ZrTiH2 [Pmmm], +2% equibiaxial strain in (010); PBE; average volume per atom: 11.9 A^3/atom
CsTlI2 [P-3m1]; SCAN; average volume per atom: 50.1 A^3/atom
rock-salt HfN [Fm-3m]; PBE; average volume per atom: 11.6 A^3/atom; vs measured: volume 11.53 Å³/atom (diffraction)
CuBe4As3 [P-6m2]; PET-OMat-S (machine-learned potential); average volume per atom: 14.7 A^3/atom
VW2N3 [R32], -1.2% biaxial strain in the (0001) plane; LDA; average volume per atom: 9.3 A^3/atom
Mg3P [Pm-3m]; PET-OMAD-S (machine-learned potential); average volume per atom: 18.7 A^3/atom
InLiO [P4222]; PBE; average volume per atom: 17.3 A^3/atom
FePdNi [Imm2], uniaxially strained by -1% along [010]; MACE-MPA-0 (machine-learned potential); average volume per atom: 13.0 A^3/atom
Ga5Al3P4As4 [R3m], +2% biaxial strain in the (10-10) plane; MACE-MPA-0 (machine-learned potential); average volume per atom: 22.7 A^3/atom
mohite (dicopper tin trisulfide); r2SCAN; average volume per atom: 20.0 A^3/atom; vs measured: volume 20.11 Å³/atom (diffraction)
LuTbTe2 [R-3m]; PBEsol; average volume per atom: 27.6 A^3/atom
ScPb2BiO6 [Imm2]; MACE-MPA-0+D3(BJ) (machine-learned potential); average volume per atom: 14.8 A^3/atom
Ge3Si3N8 [R3], uniaxially strained by +0.75% along [0001]; PBEsol; average volume per atom: 10.5 A^3/atom
VSi5C6 [P-4m2], uniaxially strained by +2.25% along [001]; PET-OMAD-S (machine-learned potential); average volume per atom: 10.6 A^3/atom
Ni2CuAl3 [Pm]; EAM (force field) (remark: doubtful: it relaxed to a cell whose proportions differ from the given one's by over 8%); average volume per atom: 14.1 A^3/atom
CsHgSbSe3 [Cmc21], +1% equibiaxial strain in (100); LDA; average volume per atom: 30.2 A^3/atom
HfZrN2 [Pmma]; MACE-MPA-0 (machine-learned potential); average volume per atom: 12.0 A^3/atom
Si5C3 [Pm], uniaxially strained by -1% along [100]; r2SCAN; average volume per atom: 12.6 A^3/atom
TaW2N3 [R32], +2% equibiaxial strain in (0001); MACE-MPA-0 (machine-learned potential); average volume per atom: 10.4 A^3/atom
CdSb2 [Pna21]; PET-MAD-S 1.6 (machine-learned potential); average volume per atom: 35.7 A^3/atom
TiNb3Ru4 [Cmmm]; LDA; average volume per atom: 14.9 A^3/atom
GaAl2N3 [P3m1], +1% equibiaxial strain in (0001); CHGNet 0.3.0 (machine-learned potential); average volume per atom: 11.1 A^3/atom
TiCr3Al2C2 [P3m1], uniaxially strained by -2.4% along [11-20]; PET-OMAD-S (machine-learned potential); average volume per atom: 11.3 A^3/atom
TiW2CN2 [P3m1], at 2 GPa; CHGNet 0.3.0 (machine-learned potential); average volume per atom: 12.1 A^3/atom